DFT results

Crystal  Space group  System  Method  Remark  Result  experiment
Ca2RhF8  C2/m  (001) surface, 8.5 Å film  vdW-DF2  doubtful: the gap is so narrow that the bands may be crossed or inverted  calculated band gap 0.0 eV  -
K2PbSnAs2  P3m1  (11-20) surface, 4.2 Å film  TM  -  electron affinity (EA) 2.5 eV  -
yttrium zinc silicide (Y2Zn5Si)  P2_1/m  neutral point defect V_Zn (5-fold site), 32-atom simulation cell, with respect to the elemental phases  HSE06 hybrid DFT  doubtful: it includes the strain energy of another functional's geometry  energy of formation 1.4 eV  -
m-LaVO4  -  point defect As_O (site 1 of 4), 1 of 16 replaced  r2SCAN meta-GGA  -  calculated widest gap in the density of states around EF 0.967 eV; calculated E_LUMO − E_HOMO 0.967 eV  undoped LaVO4 (monoclinic monazite, P21/c): band gap 3.5 eV (powder)